tetragonal PtCu7P8N16 (space group I-4) was studied in B3LYP, where its V/N equals 10.1 Å^3/atom. cubic CaSr3O4 (space group Pm-3m) was studied in r2SCAN0, where its V/N equals 16.2 Å^3/atom. rhombohedral Nb7Sr6O21 (space group R-3) was studied in r2SCAN, where its V/N equals 13.3 Å^3/atom. Within HSE06, trigonal Pb2K2Ge2O7 (space group P-3) is found to have a V/N of 18.0 Å^3/atom. orthorhombic NiSrGe (space group Pnma) was studied in r2SCAN, where its V/N equals 22.5 Å^3/atom. Measurements on it find a volume of 22.71 Å³/atom (293 K, diffraction). Ho4Ge5Si2 (space group P2/m) was studied in r2SCAN, where its V/N equals 20.4 Å^3/atom. tetragonal Zn4TeSe3 (space group I-42m) was studied in r2SCAN+rVV10, where its V/N equals 23.8 Å^3/atom. HfMoNi6 (space group P-6m2) was studied in r2SCAN, where its V/N equals 12.1 Å^3/atom. W16N (space group P4/mmm) (no spin) was studied in r2SCAN, where its V/N equals 15.4 Å^3/atom. Within r2SCANh, tetragonal InAg16B15Se32 (space group I-4) is found to have a V/N of 19.5 Å^3/atom. rhombohedral Al3VZr2 (space group R-3m) was studied in r2SCAN-L, where its V/N equals 18.1 Å^3/atom. Within r2SCAN+rVV10, cubic Cd2Hf4N (space group Fd-3m) is found to have a V/N of 18.0 Å^3/atom.